Calculated properties

1. tetragonal Cd1 S2 Sn1 in P4mm, at 1 gigapascals: PBEsol average band velocity magnitude at EF 3.933 10⁵ m/s
2. orthorhombic B2 N3 Sc1 in Amm2: rev-vdW-DF2 mean atomic volume 9.4 Å3/atom
3. monoclinic Ba2 O9 Pb3 Sr1 in Pm: rVV10+U average DOS within approximately ±0.4 eV of the Fermi level 0.409 states/eV per atom
4. tetragonal Al8 Co4 Sc1 in I4/mmm: PBEsol E_form -0.53 eV per atom
5. trigonal Mg1 Se3 Zn2 in P3m1: PBEsol mean atomic volume 23.6 Å3/atom
6. hexagonal Mo1 N1 in P6_3/mmc, +2% biaxial strain parallel to (0001): LDA unit cell dimension a 2.874 Å, unit-cell parameter c 11.10 Å, density 9.196 g cm⁻³, avg. NN distance rNN 2.150 Å, shortest bond length from Mo to its first coordination sphere 2.136 Å, longest Mo bond length in the first coordination shell 2.191 Å [experimental value: unstrained Mo1 N1 (hexagonal): density 9.18 g/cm³ (theoretical (full) density)]
7. tetragonal ordered Ga0.25Al0.75N in P-4m2, at 20 gigapascals: r2SCAN calculated bandgap 3.85 eV [experimental value: Ga0.25Al0.75N (alloy, wurtzite, P63mc): band gap 5.25 eV (film, 300 K, deep-UV photoluminescence)]
8. CsBr in Pm-3m, on the lattice of CsCl: PBE+D3(BJ) compression modulus 26 GPa [experimental value: unstrained CsBr (cubic, Pm-3m): bulk modulus 16 GPa (293 K, polycrystal average from single-crystal data)]
9. monoclinic Nb1 O5 Ta1 in P2_1/m, -0.8% biaxial strain parallel to (001): HSE06@PBE calculated smallest direct gap 4.670 eV
10. ordered WS0.5Se1.5, 2D sheet, uniaxial ΔL/L0 = +1% along the in-plane direction orthogonal to a shortest lattice vector: PET-OMat-S (machine-learned potential) strain-induced change in total energy 1.055 meV per atom, uniaxial membrane stress (negative in compression) 1.081 N/m
11. monoclinic ordered GeSe0.75Te0.25 in Pm: r2SCAN+rVV10 effective mass of electrons 0.27 mₑ
12. wurtzite AlSb: TPSS (remark: without LO-TO splitting) ω_max(Γ) 316 cm^-1 [experimental value: AlSb (F-43m): highest zone-centre phonon 319 cm⁻¹ (infrared reststrahlen reflectivity)]
13. monoclinic Cd1 O3 Sn1 in C2/m, +1.6% biaxial strain parallel to (100): PBEsol unit cell dimension a 11.86 Å, b-axis lattice constant 3.309 Å, unit-cell parameter c 7.457 Å, density 6.620 g cm⁻³, avg. NN distance rNN 2.062 Å, shortest bond length from O to its first coordination sphere 2.008 Å [experimental value: unstrained Cd1 O3 Sn1 (perovskite type, Pnma): density 7.615 g/cm³ (X-ray cell volume)]
14. tetragonal Ge2 Hf1 O6 Sn1 in P4/m: PBEsol effective mass of electrons 0.35 mₑ
15. alpha-LiAlO2, +0.8% [1-100] uniaxial strain: rigid-ion Morse (force field) strain-induced change in total energy 0.550 meV per atom, uniaxial stress (tension positive) 2.767 GPa
16. monoclinic ordered Sn0.5Ge0.5Si2N4 in Pm, +1.6% biaxial strain parallel to (001): PBE unit cell dimension a 8.012 Å, b-axis lattice constant 3.085 Å, unit-cell parameter c 7.924 Å, density 4.068 g cm⁻³, avg. NN distance rNN 1.777 Å, shortest bond length from Sn to its first coordination sphere 1.959 Å
17. KLaO2 in R-3m, +2.4% biaxial strain in the (10-10) plane: HSE06@PBE calculated smallest direct gap 5.314 eV
18. rhombohedral C1 Ge1 Tl1 V1 in R3m: PET-OMat-S (machine-learned potential) E_form 0.93 eV per atom
19. tetragonal H2 Li2 Pd1 in I4/mmm: LDA average DOS within approximately ±0.2 eV of the Fermi level 0.093 states/eV per atom
20. zinc-blende ZnS, -3.6% biaxial strain parallel to (001): PET-OMat-S (machine-learned potential) mean atomic volume 19.5 Å3/atom [experimental value: unstrained ZnS (F-43m): volume 19.09 Å³/atom (diffraction)]
21. rhombohedral Cd1 Ga2 O6 Zn2 in R3m: SevenNet-0 (machine-learned potential) mean atomic volume 12.2 Å3/atom
22. RuNi2Si6 in P-3m1, +2.4% biaxial strain in the (0001) plane, other dimensions held: PBEsol avg. NN distance rNN 2.380 Å, shortest bond length from Si to its first coordination sphere 2.341 Å, longest Si bond length in the first coordination shell 2.850 Å
23. trigonal O14 Tl3 V5 in P31m: PBE+U mean atomic volume 16.9 Å3/atom [experimental value: volume 15.29 Å³/atom (296 K, diffraction)]
24. Se2 V1, 2D sheet: PBEsol workfunction 5.02 eV
25. NaMgAs in P4/nmm, +1.5% uniaxial strain along [001]: revPBE calculated bandgap 0.85 eV
26. alpha-cristobalite GeO2 in P41212: LDA elastic constant C33 55.43 GPa, elastic constant C44 49.37 GPa
27. hexagonal GaTe in P63/mmc: PBE+D4 average DOS within approximately ±0.2 eV of the Fermi level 0.018 states/eV per atom
28. monoclinic Cd1 Ge2 Ni1 O4 in Cm, fixed CdSnGe2O4 cell: PBE calculated bandgap 0.00 eV
29. orthorhombic Ba1 Mg1 O1 S1 in Cmcm: MACE-MPA-0 (machine-learned potential) (remark: without LO-TO splitting) ω_max(Γ) 628 cm^-1
30. PdCo in C2/m: PBE mean atomic volume 13.3 Å3/atom
31. orthorhombic Se2 Sn3 Te1 in Immm: WC E_form -0.43 eV per atom
32. monoclinic Al2 Ga2 O8 Si1 in C2/m: PBE (remark: doubtful) harmonic average of the effective mass of holes over crystal directions 3.640 mₑ